Computed values

Crystal; Symmetry; System; observed; Theory; Calculated band gap E_g [eV]
BaLi2Te2 (barium lithium telluride); I4/mmm, No. 139; -; -; DFT-PBEsol; 1.14
SrPb4SeS4; Imm2, No. 44; -; -; r2SCAN+rVV10+SOC; 0.55
CaCl2; P42/mnm; -; CaCl2 (Pnnm): band gap 10.5 eV (single crystal, XPS and quantum yield); DFT (r2SCAN); 5.95
marcasite-type RuTe2; Pnnm; -; RuTe2 (phase not stated): band gap 0.25 eV (thermal gap); HSE03; 0.97
rhombohedral perovskite LaGaO3; -; -; LaGaO3 (Pnma): band gap 4.4 eV; MGGAC; 4.89
CeCoGe3; I4mm; -0.5% uniaxial strain along [100]; unstrained CeCoGe3 (I4mm): band gap 0 eV (a metal, no gap); DFT-PBEsol; 0.00
Ca3SSe2; Immm, No. 71; -; -; hybrid DFT (HSE06); 3.06
intermetallic TiVNi; I4mm, No. 107; lattice parameters set to TiNbNi values; -; vdW-DF3-opt2; 0.00
RbSnP; R3m; on the lattice of KSnP; -; GW (G0W0@PBE); 1.28
AgBi3S6 (silver bismuth sulfide); P-1, No. 2; +0.8% axial strain in the [010] direction; -; r2SCAN+SOC; 0.00
intermetallic Au4AgIn; C2/m, No. 12; +0.8% axial strain in the [001] direction; -; DFT (LDA); 0.00
Ba2ZnO2I2; C2/m, No. 12; -; -; DD-PBE0; 5.24
ScAlN2 (scandium aluminum nitride); R-3m, No. 166; P = 12 GPa; -; TASK; 1.44
Cs2Mg3SiAs4; C222, No. 21; -; -; DD-r2SCANH; 2.24
Zr2Nb2CO3; Cmmm, No. 65; lattice parameters set to Zr2Nb2CN3 values; -; hybrid DFT (HSE06); 0.00
Bi3SbIn4O12; Pm; -; -; HSE12; 3.73